DFT results

When HfZrO4 in Pmmn is calculated with DFT-LDA, the cell volume per atom is 11 Å³ per atom. When ordered PbZr0.5Ti0.5O3 in P4/mmm is calculated with DFT (PBEsol) (remark: doubtful), the cell volume per atom is 13 Å³ per atom. We ran DFT (PBEsol) on Co3Mn in Pm-3m (+1% biaxial strain parallel to (001)) (remark: doubtful) and found that its cell volume per atom is 10 Å³ per atom. We ran CHGNet 0.3.0 (machine-learned potential) on YScAl2O6 in P-3m1 and found that its cell volume per atom is 11 Å³ per atom. We ran DFT-LDA on Ta3B2Si in P-3m1 (+2.4% [0001] uniaxial strain) and found that its cell volume per atom is 13 Å³ per atom. When PbGe7 in P3m1 is calculated with DFT (PBE), the cell volume per atom is 26 Å³ per atom. We ran TPSS on BaPbAsI in Pmm2 and found that its cell volume per atom is 52 Å³ per atom. When Nb2CN in P4/nmm (+1.5% [001] uniaxial strain) is calculated with DFT (PBE), the cell volume per atom is 11 Å³ per atom. We ran DFT (PBE) on ordered Ga0.5Al0.5Sb0.25As0.75 in P-4m2 and found that its cell volume per atom is 25 Å³ per atom. When ordered Cd0.25Zn0.75O in R3m (-0.75% biaxial strain parallel to (0001)) is calculated with DFT (PBEsol), the cell volume per atom is 13 Å³ per atom. When LaBiAl2O6 in R32 is calculated with MACE-MPA-0 (machine-learned potential), the cell volume per atom is 11 Å³ per atom. When TiSi2O6 in C2 (-1% [010] uniaxial strain) is calculated with LAK, the cell volume per atom is 14 Å³ per atom. We ran GFN1-xTB (tight binding) on ordered Ga0.75Al0.25As0.75Sb0.25 in Cm (+0.8% [001] uniaxial strain) and found that its cell volume per atom is 25 Å³ per atom. When boron nitride (BN) in P-6m2 (+1% biaxial strain parallel to (0001)) is calculated with GFN1-xTB (tight binding), the cell volume per atom is 9 Å³ per atom. When unstrained BN (F-43m) is measured, the volume is 5.91 Å³/atom (diffraction). When ordered SbTe0.5Se0.5 in P3m1 is calculated with rev-vdW-DF2, the cell volume per atom is 30 Å³ per atom. When ordered In0.4Ga0.4Al0.2P in Cm is calculated with PET-OMat-S (machine-learned potential), the cell volume per atom is 23 Å³ per atom.